Ru6Co4CuNi (#156), 2/2 superlattice
functional: DFT (PBEsol)
density of states within about 0.4 eV of the Fermi level: 0.953 states/eV per atom
spin polarisation near the Fermi level: -25.38 %
largest spin moment on one atom: 1.757 μB

BaHOBr (P63mc)
functional: DFT (PBEsol)
energy of formation: -2.1 eV/atom

Mn2Cu5Ni5 (#26), 2/2 superlattice
functional: MACE-MPA-0 (machine-learned potential)
energy of formation: 0.0 eV/atom

InGaAsSb (#17)
functional: PBEsol+D3
remark: doubtful: it includes the strain energy of another functional's geometry
energy of formation: -0.1 eV/atom

Ta2Co (I4/mcm)
functional: hybrid DFT (HSE06)
remark: doubtful: it includes the strain energy of another functional's geometry
energy of formation: -0.1 eV/atom

TaVNi6 (#11), 2/2 superlattice
functional: DFT (PBEsol)
density of states within about 0.4 eV of the Fermi level: 0.754 states/eV per atom

HfRh2AsP (#164), 2/2 superlattice
functional: DFT (PBEsol)
energy of formation: -0.8 eV/atom

MgSiAsP (#81), 2/2 superlattice
functional: r2SCAN+D4
energy of formation: -0.5 eV/atom

Zr2Ti2Ag (#67), 2/2 superlattice
functional: DFT (PBEsol)
volume: 19 Å³/atom

TaNbS4 (#156), 2/2 superlattice
functional: r2SCAN+D3(BJ)
density: 5.814 g/cm³
mean distance to the nearest neighbour: 2.468 Å
lattice constant a: 3.346 Å
lattice constant c: 23.69 Å
mean distance from Ta to its 6 nearest neighbours: 2.465 Å
mean distance from Nb to its 6 nearest neighbours: 2.470 Å

Ni4In3Sn3 (P2/m), 1 + 1 superlattice
functional: hybrid DFT (HSE06)
volume: 18 Å³/atom

ZrTiSe2H2Br2 (R3m), 1 + 1 superlattice
functional: rev-vdW-DF2
energy of formation: -1.1 eV/atom

3R-tantalum diselenide
functional: SCAN+rVV10
calculated band gap: 0.0 eV
expt.: band gap 0 eV (a metal, no gap)

MnGaB (#12)
functional: PET-OMat-S (machine-learned potential)
volume: 11 Å³/atom

Ag4PtAu (#164), 2/2 superlattice
functional: DFT (PBEsol)
volume: 16 Å³/atom

Mo3WS4Se4 (#6)
functional: r2SCAN+D3(BJ)
volume: 19 Å³/atom

Sc3Sb2Te (#164)
functional: r2SCAN+SOC
calculated band gap: 0.0 eV

Ni3Pd3Cd2 (P-6m2), 1 + 1 superlattice
functional: HSE03
net moment: 0.4 μB/atom

FeNi5 (#65)
functional: DFT (PBEsol)
volume: 11 Å³/atom

SrMgBi (#139)
functional: hybrid DFT (HSE06)
calculated band gap: 0.0 eV

Na2SrSeS (#156), 3/3 superlattice
functional: DFT (PBEsol)
mean electron mass: 0.24 m_e

Nb2Pd3Pt3 (Pmmn), 2 + 2 superlattice
functional: DFT (PBEsol)
energy of formation: -0.6 eV/atom

VGeO2 (R-3m)
functional: DFT (PBEsol)
remark: doubtful
energy of formation: -1.7 eV/atom

C15 TiCo2 (Fd-3m)
functional: DFT (LDA)
energy of formation: -0.4 eV/atom

MoPtSi (#62)
functional: PET-MAD-S 1.6 (machine-learned potential)
energy of formation: -0.5 eV/atom

Mo2AsP (#25), 2/2 superlattice
functional: DFT (r2SCAN)
mean distance from As to its 6 nearest neighbours: 2.535 Å

Ta2NiIrP2 (#31), 2/2 superlattice
functional: MACE-MPA-0 (machine-learned potential)
volume: 14 Å³/atom

strontium oxide (#194)
functional: DFT (r2SCAN)
volume: 17 Å³/atom
expt.: SrO (Fm-3m): volume 17.18 Å³/atom (diffraction)

VRuNiPt (Pmmm)
functional: DFT (r2SCAN)
volume: 13 Å³/atom

Mo2Pd3Au3 (#47), 1/1 superlattice
functional: PET-OMat-S (machine-learned potential)
bulk modulus: 184 GPa

NdReGe (#129)
functional: TM
net moment: 1.1 μB/atom

IrCo4 (C2/m)
functional: PET-OMat-S (machine-learned potential)
energy of formation: 0.0 eV/atom